Calculated properties

When an O atom (bonded to 1 In, 1 Ga and 1 Zn at 1.82 to 2.16 Å) in amorphous oxide with a metal composition of In:Ga:Zn = 1:1:2 (non-defective cell, melt-quench realization 1) is calculated with r2SCAN meta-GGA (remark: such values missed their lab check; a learned potential made the glass; the sign means little, as η is near 1), the ¹⁷O NMR quadrupolar coupling parameter C_Q is -4.53 MHz and the EFG asymmetry parameter η is 0.98. When a surface Si atom (bonded to 4 Ni and Si, and to Cl of the adsorbate; level with the adsorbate-free surface's top heavy atom) beside intact adsorbed AlCl3 on clean NiSi(010) (Pnma setting, b the shortest axis) (0.89 nm⁻² coverage) is calculated with RPBE ΔSCF on r2SCAN+rVV10 geometries (remark: its lab check passed, but had no case like this; the thin slab distorts; the surface is metastable, as it has a lower form), the BE(Si 2p3/2) relative to the Fermi edge with single-line experimental calibration is 100.00 eV and the Si 2p3/2 chemical shift referenced to the substrate's own Si 2p3/2 line is 0.32 eV. When the reaction Rh(C2H4)2(Cp)* → Rh(C2H4)(Cp)* + C2H4* on Rh(111) is calculated with harmonic transition-state theory on RPBE//rev-vdW-DF2 (remark: a lower path, on which other bonds change too, may exist), the log10 of the backward rate constant in site⁻¹ s⁻¹ at 300 °C and unit coverages is -6.4 and the log10 γ at 300 °C, γ = reaction probability per gas-surface collision is -19.4. When an unsupported 8-cation-layer HfO2 (001) slab cleaved from the tetragonal P42/nmc phase (H2O adsorbed on both surfaces at 2 per 25 Å² each, indexed to lattice parameters 3.6, 3.6 and 5.2 Å) is calculated with HSE06 on r2SCAN+rVV10 geometries (remark: not checked against measurements; it may have no barrier to the lower form; only metastable), the ΔE vs. bulk m-phase (P21/c) and free H2O at 0 K is 210.7 meV per cation. When TaCl5 adsorbate on non-crystalline InGaZnO4 with an areal density of 6.9 OH groups per nm² (molecular adsorption, coverage 0.86 nm⁻²) is calculated with HSE06-D3//r2SCAN+rVV10 (remark: not checked against measurements; one small patch, and a learned potential made the glass; the surface is metastable, as it has a lower form; at best metastable, as a reacted form is lower in r2SCAN+rVV10; a bond of the surface opens), the adsorption energy, defined as E(adsorbate/surface) − E(surface) − E(free adsorbate) is -2.98 eV. When the gas-phase reaction AsMe2(NEt2) → AsMe2 + NEt2 is calculated with a collision-limit estimate on ωB97M(2)//PBE0-D3(BJ) (remark: not checked against measurements), the log10 k∞ (s⁻¹), upper bound, 200 °C is -7.0, the log10 k∞ (s⁻¹), upper bound, 300 °C is -2.3 and the log10 k∞ (s⁻¹), upper bound, 400 °C is 0.9. When a free-standing (201) film of 8 cation layers cut from antipolar orthorhombic (Pbca) Hf0.5Zr0.5O2 (indexed on a 10.0 × 5.2 × 5.1 Å cell, Hf and Zr in alternate planes, bare) is calculated with r2SCAN+rVV10 (remark: not checked against measurements), the cation-plane spacing d(1–2), numbered from the outermost plane, mean of top and bottom is 1.696 Å, the cation-plane spacing d(2–3), numbered from the outermost plane, mean of top and bottom is 1.763 Å, the cation-plane spacing d(3–4), numbered from the outermost plane, mean of top and bottom is 1.796 Å and the cation-plane spacing d(4–5), numbered from the outermost plane, mean of top and bottom is 1.752 Å. We ran RPBE on rescaled r2SCAN geometries on a pair of substitutional Mo and P atoms on the Cu sublattice of Cu in No. 225 (108 atoms in the defect-free supercell) (remark: not checked against measurements; only an order of magnitude, with no vibrational entropy) and found that its common logarithm of the equilibrium pair formation constant at 100 °C (pairs over the product of unbound solutes, each normalised per host atom, at infinite dilution) is 7.4 and its common logarithm of the equilibrium pair formation constant at 400 °C (pairs over the product of unbound solutes, each normalised per host atom, at infinite dilution) is 4.6. We ran r2SCAN+rVV10 on one He atom in carbon-doped oxide (SiCOH) with two CH3 for every three Si (amorphous Si27C18O45H54 model) (at one supercell's bottleneck, with a closest He–H contact of 2.18 Å and its centre 1.77 Å from the nearest atom of the empty host) (remark: the glass is a bond-switching model) and found that its hop length is 3.2 Å, its largest shift in position of a glass atom from before to after the hop is 0.3 Å, its saddle-point energy of that single hop relative to its higher-energy endpoint (lower-precision settings) is 0.02 eV and its single-hop migration barrier from the deeper site (coarser settings) is 0.08 eV. We ran ωB97M-V/SMD//B3LYP-D4 with 12 explicit outer waters on the ligand-exchange equilibrium [TeO(HO2)(OH)4]⁻ + H2O2 ⇌ [TeO(HO2)2(OH)3]⁻ + H2O in water (ligand, in any protonation state: peroxide) (remark: not checked against measurements, and ωB97M-V/SMD's mean absolute error on binding constants is 1.8 log units) and found that its log10(Keq) at T = 25 °C is 1.4 and its standard-state reaction Gibbs free energy (25 °C) is -7.9 kJ/mol. We ran r2SCAN+rVV10 on one Nb atom on free-standing monolayer 1H-WSe2 with one Se vacancy in the upper face (remark: not checked against measurements; the top is a crossing of two electronic states; from below, a trap on the path costs more to leave; assumes that the spin changes freely) and found that its ΔE‡ for downward passage through the sheet, relative to the landing site on the upper face is 4.03 eV and its activation energy for passing through the sheet from below, starting from the landing site is 1.44 eV. We ran scalar-relativistic ωB97M-V on an isolated pair of neutral Mg and Ta atoms (lowest electronic state found, classical scattering by the repulsive part of the potential, by centre-of-mass energy) (remark: not checked against measurements) and found that its momentum transfer cross-section σmt at a collision energy of 100 eV is 3.84 Å², its momentum transfer cross-section σmt at a collision energy of 300 eV is 2.23 Å², its momentum transfer cross-section σmt at a collision energy of 1000 eV is 1.14 Å² and its momentum transfer cross-section σmt at a collision energy of 3000 eV is 0.573 Å². We ran r2SCAN+rVV10 on beryllium- and hafnium-codoped wurtzite AlN, with 12.5% and 12.5% of cation sites occupied, respectively (fully relaxed, single Al36Be6Hf6N48 SQS) (remark: this method missed its lab check) and found that its ordinary component of the high-frequency dielectric tensor, E ⊥ c is 4.71 and its ε∞,∥ is 4.96. We ran rev-vdW-DF2 on phosphorus replacing one aluminum atom in the outermost layer of the (110) surface of RuAl terminated by aluminum and ruthenium (remark: this method missed its lab check on pure metals) and found that its substitution energy of P for Al (P referenced to gas-phase PH3 minus 3/2 H2, Al to solid Al) is -0.99 eV and its segregation energy E_seg with respect to the same type of site at a depth of 4.2 Å (negative if this site is favoured) is -0.54 eV. When InN is calculated with PBEsol (partly with r2SCAN force constants) + Boltzmann transport (3- and 4-phonon and isotope scattering) (remark: the host's gap nearly or wholly closes in this functional; only informally compared with measurements), the lattice thermal conductivity perpendicular to the c axis at 300 K is 109 W/(m K) and the lattice thermal conductivity along the c axis at 300 K is 118 W/(m K). As measured, it has a thermal conductivity of 120 W/(m K) (295 K). We ran r2SCAN meta-GGA on glide on (01-11) with slip vector 1/3[2-1-10] in MoP in No. 187 and found that its modulus of the Burgers vector for this slip is 3.236 Å. When GaN (wurtzite), B content 4.17% of cation sites ((0001) epitaxial film, +3% biaxial strain, alloy modeled by one Ga46B2N48 SQS) is calculated with r2SCAN meta-GGA (remark: not checked against measurements), the clamped static relative permittivity perpendicular to the c axis is 10.96 and the εzz (static, z ∥ c) at constant strain is 11.02. We ran r2SCAN+rVV10 on a C atom (bonded to H and 2 C; one of 2 alike) of intact adsorbed MgCp2 on clean Mo(110) (0.89 nm⁻² coverage) (remark: partly dissociated, with a bond stretched by over 18%) and found that its d_C-H is 1.08 Å, its d_min(C–C) is 1.38 Å, its longest C-C bond distance is 1.43 Å and its vertical distance above the highest heavy atom of the adsorbate-free surface is 3.4 Å. We ran r2SCAN meta-GGA on an H atom (of a hydroxyl; nearest O at 0.979 and 1.80 Å; its O has In at 2.17 Å (which has 6 O), In at 2.29 Å (7 O), In at 2.31 Å (5 O)) at interstitial H (charge -1; as a hydroxyl; nearest metals In at 2.4 Å, Ga at 2.5 Å, In at 2.5 Å, In at 2.7 Å and Ga at 3.0 Å) in In-Ga-O in the amorphous phase (In:Ga at. ratio 1:1) (remark: such values missed their lab check, which had only other elements; a learned potential made the glass; metals trap two of the electrons, and in HSE06 such forms are almost never as stable as charge +1; includes a lasting rearrangement of the glass) and found that its NQCC C_Q for ²H is 0.247 MHz and its EFG asymmetry parameter η is 0.08. We ran r2SCAN+rVV10 on the reaction SnCl4(g) + H* → SnCl3* + HCl(g) (exchange with a surface group; the two bonds swap partners) at a surface Si atom on (2×1) phase of H-covered Si(001) (2.36 nm² simulation cell) (remark: not checked against measurements; a higher saddle may lie on the way; other bonds change too) and found that its Ea from the adsorbed state is 1.07 eV, its transition-state energy relative to the separated reactants is 0.70 eV, its reverse barrier height with respect to the products in their adsorbed state is 1.28 eV and its max(Ej − Ei) over all states i and later states j of the reaction path, including the desorbed state is 1.07 eV. When Ta-doped 2H-MoSe2 (P63/mmc, 12.5% of Mo sites substituted, 2.0×10²¹ cm⁻³) (layered crystal in bulk form, neutral dopant superlattice, r2SCAN+rVV10 cell parameters of the undoped host, SOC excluded) is calculated with LAK on r2SCAN+rVV10 geometries (remark: not checked against measurements), the band velocity at EF normalised to the undoped value after correction for band folding by the dopant array is 1.02, the unfolded spectral weight at the Fermi wave vector kF is 83 %, the fraction of the band's weight on tantalum at the Fermi surface is 6.8 % and the wavefunction weight of the undoped band on the replaced atom at kF is 9.4 %. When a free-standing ZrO2 slab (parent phase: antipolar orthorhombic Pbca, orientation: (100), cation layers: 6) (indices based on a 10.1 × 5.3 × 5.1 Å unit cell, +1.5% in-plane biaxial strain, no adsorbates) is calculated with r2SCAN+rVV10 (remark: not checked against measurements), the cation-plane spacing d(1–2), numbered from the outermost plane, mean of top and bottom is 2.229 Å, the cation-plane spacing d(2–3), numbered from the outermost plane, mean of top and bottom is 2.692 Å and the cation-plane spacing d(3–4), numbered from the outermost plane, mean of top and bottom is 2.278 Å. When wurtzite AlN with B on 8.33% of the cation sites, with the dopants confined to every second basal plane (stress-free, Al44B4N48 cell, lowest unconstrained path found for polarization reversal in 48 formula units) is calculated with r2SCAN meta-GGA (remark: not checked against measurements), the barrier height for polarization switching is 81.2 meV per formula unit. When AlCl3 on clean AlN(10-10) (coverage 1.08 per nm², reacted: split into AlCl2 (on Al and N) and Cl (on Al), 1 Al-Cl bond opened) is calculated with HSE06-D3//r2SCAN+rVV10 (remark: not checked against measurements; counts from the monomer, though the vapour can be largely dimers; other products may be lower), the energy change on reactive adsorption of the gas-phase molecule (negative if exothermic) is -4.72 eV.